Simulation summary

ZnWO4 in P2/c by r²SCAN => mean atomic volume 11.0 Å³ per atom; vs experiment: volume 11.03 Å³/atom (diffraction)